Computed values

r2SCAN meta-GGA predicts that orthorhombic Sr2Pb (Pnma, orthorhombic) has a computed band gap of 0.4 eV. r2SCAN+rVV10 gives tetragonal BaBiO2I (P4/mmm, tetragonal) a computed band gap of 1.6 eV. HSE06 hybrid DFT gives pyrite-type OsSe2 a computed band gap of 0.5 eV. HSE06 hybrid DFT gives trigonal Cr2SbAsO6 (P-3, trigonal) a computed band gap of 3.8 eV. HSE06 hybrid DFT predicts that rhombohedral Ac4NiMn3O12 (R-3, rhombohedral) has a computed band gap of 1.4 eV. r2SCAN+rVV10 predicts that orthorhombic NaSbS2 (Fdd2, orthorhombic) has a computed band gap of 1.3 eV. When NaSbS2 (monoclinic, C2/c) is measured, the band gap is 1.73 eV (powder, 300 K, UV-Vis diffuse reflectance). r2SCAN+rVV10 predicts that trigonal Hg3Te2Se (P3112, trigonal) has a computed band gap of 0.6 eV. HSE06 hybrid DFT predicts that trigonal BaB2O3F2 (P31m, trigonal) has a computed band gap of 8.9 eV. DD-r2SCANH with spin-orbit coupling predicts that TlHgF3 (R3c) has a computed band gap of 5.2 eV. r2SCAN meta-GGA gives orthorhombic V2BeP (Pmn21, orthorhombic) a computed band gap of 0.0 eV. r2SCAN meta-GGA gives triclinic Tl4Pb3P4S15 (P1, triclinic) a computed band gap of 2.4 eV. HSE06 hybrid DFT gives rhombohedral BaHf(BO3)2 (R-3c, rhombohedral) a computed band gap of 6.6 eV. r2SCAN meta-GGA gives rhombohedral Ba2CoNbO6 (R-3m, rhombohedral) a computed band gap of 1.7 eV. DD-r2SCANH predicts that KB3O5 (Cc) has a computed band gap of 9.2 eV. an optimally tuned hybrid gives orthorhombic NaSi2O4(OH)·H2O (Fdd2, orthorhombic) a computed band gap of 9.3 eV. DD-r2SCANH with spin-orbit coupling gives rhombohedral KLaO2 (R-3m, rhombohedral) a computed band gap of 6.4 eV.